{"formula": "ZrB12", "sg": "Fm-3m", "xc": "hybrid DFT (HSE06)", "remark": "without LO-TO splitting", "highest zone-center phonon [cm⁻¹]": 1126, "measured": "highest zone-centre phonon 1090 cm⁻¹ (single crystal, polarised Raman scattering)"}
{"formula": "Cu3RuF7", "sg": "Cm", "xc": "SevenNet-l3i5 (machine-learned potential)", "remark": "without LO-TO splitting", "highest zone-center phonon [cm⁻¹]": 528}
{"formula": "Y2Cu2S5", "sg": "P4_2/m", "xc": "PET-OMat-S (machine-learned potential)", "remark": "without LO-TO splitting", "highest zone-center phonon [cm⁻¹]": 319}
{"formula": "La2Y2Ge2O", "sg": "I4/mmm", "xc": "DFT (PBEsol)", "remark": "without LO-TO splitting", "highest zone-center phonon [cm⁻¹]": 447}
{"formula": "Y3GaO", "sg": "Pm-3m", "xc": "DFT (r2SCAN)", "remark": "without LO-TO splitting", "highest zone-center phonon [cm⁻¹]": 432}
{"formula": "Sc5SeS4", "sg": "Immm", "xc": "DFT (PBEsol)", "remark": "without LO-TO splitting", "highest zone-center phonon [cm⁻¹]": 332}
{"formula": "CaSF6", "sg": "C2/m", "xc": "PET-MAD-S 1.6 (machine-learned potential)", "remark": "without LO-TO splitting", "highest zone-center phonon [cm⁻¹]": 549}
{"formula": "Rb3KHg2Pb2", "sg": "Pm", "xc": "DFT (r2SCAN)", "remark": "without LO-TO splitting", "highest zone-center phonon [cm⁻¹]": 135}